Simulation summary

Formula & Symmetry & Case & Theory & Remark & Result & observed \\
\hline
rhombohedral Ga$_2$Al$_3$ & R$\bar{3}$m & - & PBEsol+D3(BJ) & doubtful: it includes the strain energy of another functional's geometry & energy of formation 0.00 eV per atom & - \\
orthorhombic HfIrPtNi & Pmmm & $\mathrm{Au_{Pt}}$, 1 in 8 & optPBE-vdW & - & density of states within about 0.4 eV of the Fermi level 0.654 states/eV per atom; spin polarisation near the Fermi level -0.52 %; net spin moment of the cell 0.136 μB; largest spin moment on one atom 0.012 μB & - \\
Co2ZrSi2 & I4/mmm & - & MS-B86bl & - & density of states within about 0.4 eV of the Fermi level 0.476 states/eV per atom & - \\
Hf2PtGa2 & C2/m & - & WC & doubtful: it includes the strain energy of another functional's geometry & energy of formation -0.72 eV per atom & - \\
monoclinic magnesium tungstate & - & $\mathrm{Ti_{W}}$, 1 in 8 & HSE06 & doubtful & calculated widest gap near the Fermi level 2.461 eV & undoped MgWO4 (wolframite, monoclinic, P2/c): band gap 4.06 eV \\
orthorhombic CaPtAs(110) surface & Pmc2$_1$ & 3.9 Å film & LDA & - & ionization potential 3.04 eV & - \\
monoclinic FePt$_5$ & C2/m & - & PBEsol & - & energy of formation -0.11 eV per atom & - \\
hexagonal Mo$_2$Ru$_3$Co$_3$ & P$\bar{6}$m2 & $\mathrm{V_{Co}}$ (q = 0), 24-atom cell, from the pure elements & r2SCAN & doubtful: the cells may be in different spin or electronic states, so their differences needn't come from the stated change & defect formation energy 2.07 eV & - \\
MoCo3 & I4/mmm & Fe substituting for Co (site 1 of 2), 4.17% Fe & r2SCAN & - & lattice constant a 3.609 Å; lattice constant c 7.073 Å; mean distance from the doped site to its 12 nearest neighbours 2.553 Å; change in volume per atom 0.384 % & - \\
HfRh4Zn2Al & P4/mmm & - & r2SCAN+D3(BJ) & - & density of states within about 0.4 eV of the Fermi level 0.230 states/eV per atom & - \\
tetragonal CrN (chromium nitride) & I4/m & $\mathrm{W_{Cr}}$, 1 in 12 & PBEsol+DMFT & - & largest lasting moment of a d shell in the paramagnet 0.392 μB; largest instantaneous moment of a d shell 1.962 μB & - \\
Hf4SeS & P-6m2 & - & LDA & - & density of states within about 0.4 eV of the Fermi level 0.482 states/eV per atom & - \\
Hf2NbGe & P4/mmm & (110) surface, 7.4 Å film & MACE-MPA-0 (machine-learned potential) & - & surface energy 1.63 J/m² & - \\
Mg2Ga & P-62m & Al substituting for Mg (next to 6 Ga and 6 Mg), 1 in 24 & r2SCAN & - & lattice constant a 5.432 Å; lattice constant c 4.653 Å; mean distance from the doped site to its 12 nearest neighbours 3.034 Å; change in volume per atom -0.622 % & - \\
CoNi3Cu2 & Pmn21 & (100) surface, 7.4 Å film & HSE03 & - & density of states within about 0.2 eV of the Fermi level 0.270 states/eV per atom; spin polarisation near the Fermi level -12.41 %; largest spin moment on one atom 2.063 μB & - \\
Ag$_3$Cu & - & thin (0001)-oriented layer, about 9 Å thick, with Au for the outermost Ag & PBEsol & - & mean distance to the nearest neighbour 2.744 Å; height between the outermost atoms 6.856 Å; distance from a replaced site to the nearest atom of the rest of the film 2.755 Å & - \\
Pd4AuSn & C2/m & - & PET-MAD-S 1.6 (machine-learned potential) & - & volume 16.2 Å³ per atom & - \\
monoclinic Cs$_4$RuO$_4$(010) surface & C2/m & 6.6 Å film & PBEsol & - & electron affinity 0.84 eV & - \\
trigonal Ti$_2$SnPtS$_8$ & P3m1 & $\mathrm{Sn_{S}}$ (q = 0) (site 5 of 8), 36-atom cell & LDA & - & net spin moment of the cell 0.001 μB; largest spin moment on one atom 0.001 μB & - \\
hexagonal BaNi$_2$Al$_9$ & P6/mmm & $\mathrm{Zn_{Al}}$ (2-fold site), 1 in 18 & PBEsol & - & density of states within about 0.4 eV of the Fermi level 0.314 states/eV per atom & - \\
monoclinic BaSb$_3$ & C2/m & $\mathrm{Sn_{Sb}}$ (3-fold site), 1 in 24 & PBEsol & - & substitution energy 0.00 eV & - \\
SiSn & Pnnm & (100) surface, 12.0 Å film, hydrogen-capped & HSE06 & - & calculated band gap 1.73 eV & - \\
tetragonal HfZrAu$_2$Ge$_4$ & P4mm & $\mathrm{V_{Hf}}$ (q = 0), 32-atom cell, from the pure elements & r2SCAN+SOC & doubtful: it includes the strain energy of another functional's geometry & defect formation energy 2.95 eV & - \\
orthorhombic Zr$_3$Pt$_3$ZnAl$_2$(010) surface & Amm2 & 6.1 Å film & HSEsol+SOC & doubtful & density of states within about 0.2 eV of the Fermi level 0.662 states/eV per atom & - \\